Calculations on a sheet of CrCl3 with PBEsol yield an ionization potential of 6.47 eV.
With PBE, we obtain for bcc Bi (remark: doubtful) an energy relative to the Cmce structure of 52.73 meV/atom.
Calculations on Pb3ZrTi2O9 in Cmmm (at 8 GPa) with r2SCAN+rVV10 yield a hole mass (harmonic mean over directions) of 0.460 m_e.
With PET-OMat-S (machine-learned potential), we obtain for Ni5Te8 in C2/m (remark: without LO-TO splitting) a top optical phonon of 201 cm⁻¹.
Calculations on trigonal Gd2O2Se in P-3m1, No. 164 (+1.5% uniaxial strain along [0001]) with WC yield a largest spin moment on one atom of 6.892 μB.
Calculations on ScGaO3 in Cm with PBE yield a lowest optical phonon at the zone centre (negative if imaginary) of 55.79 cm⁻¹.
With PET-OMat-S (machine-learned potential), we obtain for moissanite-6H (SiC) (-1.2% biaxial strain in the (11-20) plane) a volume of 10.3 Å³ per atom. Experiment gives unstrained SiC (6-layer polytype, P63mc) a volume of 10.36 Å³/atom (diffraction).
Calculations on Sn3GeTe4 in R3m (-1.2% biaxial strain in the (10-10) plane) with PET-OMat-S (machine-learned potential) yield an energy relative to the unstrained cell of 1.238 meV/atom and a mean in-plane stress, positive in tension of -0.540 GPa.
Calculations on orthorhombic NaSrTa2O6 in Cmmm, No. 65 with LDA yield a lattice constant a of 7.835 Å, a lattice constant b of 7.859 Å, a lattice constant c of 3.985 Å, a density of 7.694 g/cm³, a mean distance to the nearest neighbour of 2.108 Å and a shortest distance from O to its first shell of neighbours of 1.983 Å.
Calculations on Mg3Zn5Te8 in Pmm2 (Pmm2 order with 54% unlike pairs) with PET-MAD-S 1.6 (machine-learned potential) yield a lowest optical phonon at the zone centre (negative if imaginary) of 25.95 cm⁻¹.
With PBEsol, we obtain for a sheet of ZrNCl (+0.75% uniaxial strain in its plane, at right angles to a shortest lattice vector) an ionization potential of 6.67 eV.
With GW (G0W0@PBE), we obtain for ferroelectric NaNO2 (-0.8% uniaxial strain along [010]) a calculated band gap of 6.60 eV. As measured, unstrained NaNO2 (Imm2) has an optical gap of 3.14 eV (293.15 K, optical absorption edge).
Calculations on tetragonal RbCuO in I4/mmm, No. 139 with SevenNet-l3i5 (machine-learned potential) yield a volume of 22.6 Å³ per atom. As measured, RbCuO (I4/mmm) has a volume of 22.04 Å³/atom (diffraction).
With PBE, we obtain for In3AlO6 in R3 (+1.6% biaxial strain in the (0001) plane) (remark: doubtful) a hole mass (harmonic mean over directions) of 2.924 m_e.
Calculations on cadmoselite (CdSe) (-2% uniaxial strain along [0001]) with rev-vdW-DF2 yield a calculated smallest direct gap of 0.425 eV. Experimentally, unstrained CdSe (hexagonal, P63mc) has a band gap of 1.7 eV.
Calculations on proustite Ag3AsS3 (-2.4% biaxial strain in the (0001) plane) with r²SCAN yield a volume of 21.6 Å³ per atom. When unstrained Ag3AsS3 (R3c) is measured, the volume is 20.83 Å³/atom (35 K, diffraction).
With r²SCAN, we obtain for hexagonal Ta2Al3C4 in P63/mmc, No. 194 (at 2.5 GPa) a volume of 11.0 Å³ per atom.
Calculations on hexagonal HfLu in P-6m2, No. 187 (on the lattice of HfZr) with PBEsol yield a density of states within about 0.2 eV of the Fermi level of 1.187 states/eV per atom and a mean Fermi velocity of 3.004 10⁵ m/s.
With vdW-DF2, we obtain for antifluorite K2O in Fm-3m a mean electron mass of 0.39 electron masses.
Calculations on Sc2InAlO6 in R3 with MACE-MPA-0 (machine-learned potential) yield a volume of 11.4 Å³ per atom.
With PBEsol, we obtain for rhombohedral ordered Hf0.5Zr0.5O2 in R-3m, No. 166 (remark: doubtful: it includes the strain energy of another functional's geometry) an energy of formation of -3.56 eV per atom.
With PBE, we obtain for rhombohedral InGa3AlN5 in R3m, No. 160 a density of 5.657 g/cm³, a mean distance to the nearest neighbour of 1.964 Å, a lattice constant a of 3.261 Å, a lattice constant c of 40.26 Å and a mean distance from the N site to its 4 nearest neighbours of 2.005 Å.
With MACE-MPA-0 (machine-learned potential), we obtain for orthorhombic GeSi4C4Sn in Imm2, No. 44 (+2% biaxial strain in the (001) plane) an energy relative to the unstrained cell of 6.734 meV/atom and a mean in-plane stress, positive in tension of 4.000 GPa.
With PBE, we obtain for cubic Ca3PbF8 in Pm-3m, No. 221 a bulk modulus of 75 GPa.
With PBEsol+U, we obtain for a sheet of NiPS3 (remark: not the ground state) a net moment of 0.40 μB per atom.
With vdW-DF-cx, we obtain for trigonal VMoCl6 in P-31m, No. 162 a net moment of 0.45 μB per atom.
With PBE, we obtain for KBiHf2O6 in Amm2 a calculated band gap of 3.50 eV.
With PBE, we obtain for orthorhombic MoAg in Cmmm, No. 65 (+1% uniaxial strain along [001]) (remark: without LO-TO splitting) a top optical phonon of 193 cm⁻¹.
With PET-OMAD-S (machine-learned potential), we obtain for rhombohedral In4PAsSb2 in R3m, No. 160 an elastic constant C44 of 18.92 GPa.
With PBEsol, we obtain for monoclinic ordered In0.75Al0.25N in Cm, No. 8 (-1.5% biaxial strain in the (001) plane) a mean electron mass of 0.08 electron masses.
Calculations on monoclinic SrNi2S3O9 in P21, No. 4 with r²SCAN yield a net moment of 0.00 μB per atom.
With PET-OMat-S (machine-learned potential), we obtain for LiPdGa2 in Fm-3m a volume of 14.7 Å³ per atom. When LiPdGa2 (Fm-3m) is measured, the volume is 13.87 Å³/atom (diffraction).